* Al₂SbP (R-3m): DFT-PBE ΔHf -0.14 eV atom⁻¹
* AlBAs₂ (P-4m2), +1% uniaxial strain along [100], other dimensions held: HSE06@PBE theoretical lowest direct band-gap energy E_dir 1.282 eV
* zincite (zinc monoxide), +0.5% biaxial strain in the (0001) plane: DFT-PBEsol volume 11.8 A^3/atom; vs measured: unstrained ZnO (P63mc): volume = 11.80 Å³/atom (diffraction)
* ε-iron monosilicide (P2₁3), at 8 GPa: DFT (LDA) volume 10.2 A^3/atom
* Ag₃Li (Pm-3m): DFT-PBEsol DOS within ~0.4 eV of EF 0.315 states/eV per atom, GH 30.17 GPa, Young's modulus (Voigt–Reuss–Hill average) 80.99 GPa, highest zone-center phonon frequency of the computed cell 310.6 cm-1, ν_VRH 0.342, aggregate compressional wave velocity VP 3.823 km s⁻¹
* In2GaN3 (P-3m1): SCAN theoretical lowest direct band-gap energy E_dir 0.960 eV
* Ga₄P₃As (R3m): DFT-PBEsol ΘD (elastic) 404.7 K
* AlBNP (P3m1): DFT-PBEsol unit-cell parameter a 3.155 angstrom, unit-cell parameter c 5.306 angstrom, mass per unit volume 3.005 g cm⁻³, mean nearest-neighbour (NN) spacing 1.766 angstrom, d_min(B–first shell) 1.593 angstrom, maximum first-shell B–neighbour separation r_max 1.593 angstrom
* fluorite cadmium difluoride (Fm-3m), +0.75% biaxial strain in the (001) plane: DFT-PBEsol E(ε) − E(0) 0.637 meV/atom, avg. in-plane stress (+ = tension) 1.480 GPa
* Pt2Si (I4/mmm), at 2.5 GPa: DFT-r2SCAN volume 15.3 A^3/atom; vs measured: Pt2Si (I4/mmm) at ambient pressure: volume = 15.49 Å³/atom (diffraction)
* w-boron nitride (P6₃mc): DFT (LDA) (remark: doubtful: it includes the strain energy of another functional's geometry) energy relative to zinc blende 17.96 meV/atom
* rock-salt lithium bromide: HSE06@PBE theoretical E_gap 6.29 eV; vs measured: optical gap = 7.2 eV (lowest absorption peak)